DFT-r2SCAN run on In2CdSiO6 [No. 187] finished: formation energy = -1.71 eV/atom
DFT-PBEsol run on cadmium tin diphosphide [No. 160], +1.5% uniaxial deformation along [0001], cell otherwise fixed finished: mean distance to the nearest neighbour = 2.511 Å, shortest distance from Cd to its first shell of neighbours = 2.495 Å, longest distance from Cd to its first shell of neighbours = 2.658 Å
WC run on Hf2ZrSiO8 [No. 6] finished: theoretical band gap = 2.62 eV
DFT (LDA) run on Ge5C [P3m1] (remark: doubtful: it includes the strain energy of another functional's geometry) finished: formation energy = 0.44 eV/atom
PW91 run on Hg2SeTe [R-3m] finished: density of states within about 0.2 eV of the Fermi level = 0.602 states/eV per atom, mean Fermi velocity = 6.097 10⁵ m/s
RPBE run on B4C3 [No. 166] (remark: doubtful: it includes the strain energy of another functional's geometry) finished: formation energy = 0.23 eV/atom
DFT-PBE run on Al2CO [P-6m2] finished: theoretical smallest direct gap = 1.880 eV
DFT-PBEsol run on PdPt3SiGe3 [Pm], -0.8% biaxial strain in the (010) plane finished: volume = 15.7 Å³/atom
DFT (LDA) run on SnZr2Te6 [P-3m1] finished: density of states within about 0.2 eV of the Fermi level = 0.378 states/eV per atom
PBE+U run on Mn2GaO4 [Fd-3m] finished: formation energy = -2.06 eV/atom
DFT-PBE run on cubic PbTiO3 [Pm-3m] finished: lowest optical phonon at the zone centre (negative if imaginary) = -187.9 cm⁻¹
DFT-HSE06 run on AlIn6BN2P6 [No. 44], +2.25% strain applied along the [010] axis (remark: doubtful: the step to a band edge, which was taken from another method's bands, may not hold here) finished: theoretical band gap = 0.00 eV
DFT-r2SCAN run on CrMoSr2O6 [No. 2] finished: net magnetic moment = 0.20 μB/atom
DFT-HSE06 run on antimony oxysulfide, free-standing 2D crystal finished: electron affinity = 3.18 eV
DFT (LDA) run on Ni3PtGe4 [No. 146], keeping the PtNi3Si4 lattice finished: theoretical band gap = 0.00 eV
GW (G0W0 from PBE) run on ordered W0.5Mo0.5Te2 [No. 187] finished: theoretical smallest direct gap = 1.288 eV
PET-OMat-S (machine-learned potential) run on TiYO3 [No. 221] finished: shear modulus (Hill average) = 45.13 GPa, Young's modulus (Hill average) = 124.9 GPa, elastic constant C11 = 332.3 GPa, elastic constant C12 = 102.6 GPa, elastic constant C44 = 21.27 GPa
SCAN run on Sc3Ga2N5 [R-3m] finished: mean electron effective mass = 0.48 m_e
DFT-PBE run on Ga4InYN6 [No. 8], +3.6% equibiaxial strain in (010) finished: volume = 13.9 Å³/atom
DFT-PBE run on Ba4SrO5 [I4/mmm] finished: theoretical band gap = 2.15 eV
DFT-PBEsol run on AlY5P6 [No. 187] finished: formation energy = -1.12 eV/atom
MACE-MPA-0 (machine-learned potential) run on antimony(III,V) oxide [No. 225] finished: formation energy = -1.22 eV/atom; vs expt.: Sb2O4 (cervantite, Pna21): formation enthalpy = -907.5 kJ/mol (298.15 K)
DFT-PBE run on VWSe4 [No. 65] finished: formation energy = -0.31 eV/atom
DFT-PBE run on LiHTaNbO6 [No. 146] finished: hole mass (harmonic mean over directions) = 1.778 m_e
optB88-vdW run on CuAgCo [No. 156] finished: net magnetic moment = 0.00 μB/atom
DFT-PBE run on IrSi [Pm-3m], at 1.5 GPa (remark: without LO-TO splitting) finished: highest zone-center phonon frequency = 182 cm-1
DFT-PBEsol run on CrB-type scandium monosilicide finished: density of states within about 0.2 eV of the Fermi level = 0.532 states/eV per atom, mean Fermi velocity = 4.154 10⁵ m/s
DFT-r2SCAN run on matlockite-type lanthanum oxide iodide finished: theoretical band gap = 3.83 eV; vs expt.: optical gap = 4.82 eV (powder, diffuse reflectance edge)
DFT-PBEsol run on ordered Cd0.5Hg0.5Se [No. 115] finished: shear modulus (Hill average) = 14.70 GPa, Young's modulus (Hill average) = 40.29 GPa, elastic constant C11 = 76.70 GPa, elastic constant C12 = 32.62 GPa, elastic constant C13 = 46.34 GPa, elastic constant C33 = 62.31 GPa
HSE06@PBE run on Cs3Ta2NbO9 [P-3m1] finished: theoretical smallest direct gap = 3.346 eV
PBE+D3(BJ) run on SnZrS2Se2 [No. 8], under biaxial strain of +2.4% in the (100) plane, other dimensions fixed finished: energy relative to the unstrained cell = 9.520 meV/atom, mean in-plane stress, positive in tension = 2.774 GPa
PBE+D3(BJ) run on ordered Mg0.75Zn0.25O [No. 65], -0.8% strain applied along the [010] axis (remark: doubtful) finished: hole mass (harmonic mean over directions) = 1.527 m_e